Calculated properties

Pb2HfSnO6 (space group P4/m) by SevenNet-0 (machine-learned potential) -> shear modulus (Hill average) 77.54 GPa, Young's modulus (Hill average) 199.7 GPa, elastic constant C11 235.2 GPa, elastic constant C12 105.4 GPa, elastic constant C13 109.8 GPa, elastic constant C33 302.6 GPa
rhombohedral KNbO3 (space group R3m) by HSE06@PBE -> calculated band gap 4.27 eV
Al4BiAs2Sb (space group R3m) by DFT (LDA) -> energy of formation -0.24 eV/atom
Al2NP (space group P-6m2) by DFT (LDA) (remark: doubtful: the cell is unstable against strain in DFT) -> elastic constant C11 170.3 GPa, elastic constant C12 227.8 GPa, elastic constant C13 33.35 GPa, elastic constant C33 53.36 GPa, elastic constant C44 12.09 GPa
InGaSe3 (space group P63/mmc), on the lattice of InGaS3 by SevenNet-0 (machine-learned potential) (remark: without LO-TO splitting) -> top optical phonon 315 cm-1
Li2TaVO6 (space group R3), constrained to the Li2TaNbO6 lattice by MACE-MPA-0 (machine-learned potential) (remark: without LO-TO splitting) -> top optical phonon 861 cm-1
Zn2SbBr (space group P3m1) by DFT-PBEsol -> density of states within about 0.2 eV of the Fermi level 0.163 states/eV per atom
Au2In6Sn (space group P-3m1) by DFT-r2SCAN -> volume 25.8 Å³/atom
Si5C3Ge2 (space group Imm2) by PET-MAD-S 1.6 (machine-learned potential) -> lowest optical phonon at the zone centre (negative if imaginary) -473.8 cm⁻¹
TlGaSeTe (space group Fmmm), uniaxial [100] strain of +2%, laterally clamped by DFT-PBE -> mean distance to the nearest neighbour 2.774 Å, shortest distance from Tl to its first shell of neighbours 3.438 Å, longest distance from Tl to its first shell of neighbours 3.609 Å
AgCu2Br3 (space group I-4m2) by DFT-HSE06 -> calculated smallest direct gap 2.008 eV
LiMgPt4 (space group P-6), biaxial ε_∥ = +2.4%, (0001) plane by LAK -> density of states within about 0.2 eV of the Fermi level 0.471 states/eV per atom
VNbTa2Si2 (space group Amm2), at 6 GPa by DFT-PBEsol -> density of states within about 0.2 eV of the Fermi level 0.519 states/eV per atom
Sn2Ge5C (space group P3m1) by GFN1-xTB (tight binding) -> lowest optical phonon at the zone centre (negative if imaginary) 30.78 cm⁻¹
FePtNi6 (space group Pmm2), +1.5% equibiaxial strain in (001), other strain components zero by DFT-PBEsol -> mean distance to the nearest neighbour 2.496 Å, shortest distance from Fe to its first shell of neighbours 2.489 Å, longest distance from Fe to its first shell of neighbours 2.555 Å
CoAu2InSn (space group P3m1) by MS2 -> density of states within about 0.2 eV of the Fermi level 0.531 states/eV per atom, spin polarisation near the Fermi level -31.86 %, largest spin moment on one atom 2.097 μB
15R-ZnS (space group R3m), starting from R3m structure 2 by DFT (LDA) (remark: doubtful: it includes the strain energy of another functional's geometry) -> energy of formation -0.88 eV/atom; vs expt.: ZnS (cubic (α), F-43m): formation enthalpy -209 kJ/mol
Al3S4 (space group Fd-3m) by PET-MAD-S 1.6 (machine-learned potential) -> lowest optical phonon at the zone centre (negative if imaginary) 140.9 cm⁻¹
cubic BaZrO3 (space group Pm-3m), Pm-3m starting model by HSE06@PBE -> calculated band gap 5.05 eV; vs expt.: band gap 5.3 eV (cubic perovskite)
delta-TiN, uniaxial [001] strain of +2% by SevenNet-l3i5 (machine-learned potential) -> volume 9.7 Å³/atom; vs expt.: unstrained TiN (Fm-3m): volume 9.51 Å³/atom (diffraction)
Ca2SbF (space group P4/mmm) by SevenNet-0 (machine-learned potential) -> shear modulus (Hill average) 19.78 GPa, Young's modulus (Hill average) 51.47 GPa, elastic constant C11 65.06 GPa, elastic constant C12 41.26 GPa, elastic constant C13 24.90 GPa, elastic constant C33 76.20 GPa
MgGeNSb (space group P3m1) by DFT-PBEsol -> calculated band gap 0.00 eV
TiVN2 (space group Pmm2), biaxial ε_∥ = +1%, (010) plane by DFT-PBEsol -> density of states within about 0.2 eV of the Fermi level 0.801 states/eV per atom, mean Fermi velocity 2.095 10⁵ m/s, energy relative to the unstrained cell 3.631 meV/atom, mean in-plane stress, positive in tension 7.091 GPa
PdNi9Al2 (space group P4/mmm), biaxial ε_∥ = -2%, (001) plane by DFT-PBE (remark: doubtful) -> net moment 0.23 μB/atom
MoWO5 (space group I4mm) by MACE-MPA-0 (machine-learned potential) -> lowest optical phonon at the zone centre (negative if imaginary) -108.2 cm⁻¹
FePtNi2 (space group Pmma) by revPBE -> volume 12.8 Å³/atom
ordered Cd0.75Hg0.25Te (space group P-43m) by Stillinger-Weber (force field) -> volume 33.9 Å³/atom
Sn2Si7C (space group P1) by DFT-r2SCAN -> volume 20.1 Å³/atom
NiSc (space group Pm-3m) by DFT-PBEsol -> density of states within about 0.2 eV of the Fermi level 0.640 states/eV per atom, mean Fermi velocity 6.203 10⁵ m/s
ScY2AlO6 (space group R3) by DFT-r2SCAN -> hole mass (harmonic mean over directions) 1.950 m_e
PtIrSi (space group Pm) by MACE-MPA-0 (machine-learned potential) -> bulk modulus 228 GPa
In2NP (space group P3m1) by DFT-PBEsol -> density 5.662 g/cm³, mean distance to the nearest neighbour 2.266 Å, lattice constant a 3.819 Å, lattice constant c 6.378 Å, mean distance from the In site to its first shell of neighbours 2.250 Å